First-principles data

## Al2NiRu (P4/mmm), (110) facet, 4.2 Å thick film
DFT (PBE) results
electron work function: 4.75 eV

## GaAl2InSe6 (Cm)
HSE06@PBE results
calculated bandgap: 1.13 eV

## In3TeSeS (Cm), free-standing 2D crystal, 1-layer
hybrid DFT (HSE06) results
remark: doubtful
valence band maximum below the vacuum level: 6.28 eV

## Nb3TaN4 (Imm2)
DFT (PBEsol) results
lattice parameter along the a axis: 2.955 Å
cell parameter along the b axis: 11.04 Å
c: 5.121 Å
theoretical density: 10.26 g/cm^3
average nearest-neighbor distance ⟨dNN⟩: 2.187 Å
shortest nearest-neighbor distance: 2.179 Å

## Pb4TeSSe2 (I4/mmm), (100) facet, 15.4 Å thick film
DFT (PBEsol) results
valence band maximum below the vacuum level: 4.28 eV

## B1 ytterbium(II) telluride, (001) facet, 12.5 Å thick film
HSE03 results
remark: 4f levels left out
calculated minimum direct energy gap: 2.103 eV

## stannite-type FeCu2GeS4, Nb atom occupying a Ge lattice site, on 1 of 4 sublattice sites
DFT-LDA results
remark: not the ground state
DOS within ~0.4 eV of EF: 0.436 states/eV per atom
spin polarisation near the Fermi level: -70.79 %
total magnetic moment per cell: 14.99 μ_B
largest local magnetic moment (spin contribution): 2.968 μ_B

## CrGe2Se2S (Immm)
DFT-LDA results
formation enthalpy: -0.22 eV/atom

## theta-aluminum(III) oxide, (001) facet, 16.4 Å thick film
PBE+D3(BJ) results
valence band maximum below the vacuum level: 6.77 eV

## alpha-GeTe (R3m), (11-20) surface, 4.2 Å film
DFT (PBE) results
valence band maximum below the vacuum level: 4.60 eV

## AlGa4N5 (I-4)
DFT (PBEsol) results
lattice parameter along the a axis: 7.071 Å
c: 4.473 Å
theoretical density: 5.583 g/cm^3
average nearest-neighbor distance ⟨dNN⟩: 1.918 Å
shortest nearest-neighbor distance: 1.892 Å

## gallium monosulfide (GaS) (R3m), free-standing 2D crystal, 1-layer
DFT (r2SCAN) results
CBM depth below vacuum: 3.73 eV

## Ga7InAs7Se (P1), far configuration
PET-OMAD-S (machine-learned potential) results
pairwise interaction energy ΔE_int (positive = repulsive): 0.345 eV

## Si2As2O (Cmc21)
DFT (PBEsol) results
lattice parameter along the a axis: 10.40 Å
cell parameter along the b axis: 6.313 Å
c: 6.017 Å
theoretical density: 3.733 g/cm^3
average nearest-neighbor distance ⟨dNN⟩: 1.944 Å
average Si nearest-neighbor distance: 1.674 Å

## moly disilicide (MoSi2), (100)-oriented slab, ~8 Å thick, outermost Mo replaced by W
DFT (PBEsol) results
electron work function: 5.04 eV

## Ni4Co2PtIrSi8 (Cm)
DFT (PBE) results
DOS within ~0.4 eV of EF: 0.305 states/eV per atom

## Zn4AgCd3 (Im-3m)
DFT (PBEsol) results
DOS within ~0.4 eV of EF: 0.283 states/eV per atom
ΔE_mix vs. Pm-3m AgZn and Pm-3m CdZn: 6.431 meV atom⁻¹

## CuBiOTe (P4/nmm), (100) surface, 8.1 Å film
DFT (PBE) results
valence band maximum below the vacuum level: 3.85 eV

## TiZrSr2O6 (I4/m)
DFT (PBEsol) results
formation enthalpy: -3.32 eV/atom

## GaInLa2O6 (R-3)
revPBE results
average volume per atom: 13.7 Å³ per atom

## GaNaTe2 (I4/mcm), (101) facet, 13.0 Å thick film
DFT (PBEsol) results
CBM depth below vacuum: 4.13 eV

## tetragonal lanthanum oxide chloride (P4/nmm), (101) facet, 14.2 Å thick film
DFT (PBE) results
γ_surf: 0.74 J/m^2

## NiPt5Ge3Si (Amm2), Sn atom occupying a Ge lattice site (7-fold site), on 1 of 9 sublattice sites
DFT-LDA results
remark: doubtful: it includes the strain energy of another functional's geometry
ΔE_sub: 0.29 eV

## Ti3CN2 (P-3m1), (10-10) facet, 7.9 Å thick film
PET-MAD-S 1.6 (machine-learned potential) results
γ_surf: 3.45 J/m^2

## Pb6S5Se (P2/m)
DFT (r2SCAN) results
lattice parameter along the a axis: 7.357 Å
cell parameter along the b axis: 4.249 Å
c: 10.41 Å

## Ru2MoW3 (Amm2)
DFT (PBEsol) results
average volume per atom: 15.0 Å³ per atom

## CuCo (P-6m2)
DFT (PBE) results
lattice parameter along the a axis: 2.494 Å
c: 4.264 Å
theoretical density: 8.857 g/cm^3
average nearest-neighbor distance ⟨dNN⟩: 2.494 Å
shortest nearest-neighbor distance: 2.494 Å

## orthorhombic PtSi (Pnma)
PET-MAD-S 1.6 (machine-learned potential) results
average volume per atom: 15.2 Å³ per atom
observed: volume = 14.79 Å³/atom (diffraction)

## AlInPSb (R3m), neutral Al vacancy, 28-atom host supercell
DFT (r2SCAN) results
mean radial displacement of the defect's first coordination shell (positive outward): -0.309 Å
maximum atomic displacement in the host lattice: 0.373 Å

## NaCl-type indium(II) telluride, (001) facet, 9.2 Å thick film
DFT (PBEsol) results
DOS within ~0.2 eV of EF: 0.400 states/eV per atom

## Mn2P (P-62m), (10-10) surface, 10.4 Å film
PET-OMat-S (machine-learned potential) results
γ_surf: 1.96 J/m^2

## BiSbSeTe2 (R3m), free-standing 2D crystal, 2 ML
DFT-LDA results
calculated minimum direct energy gap: 0.436 eV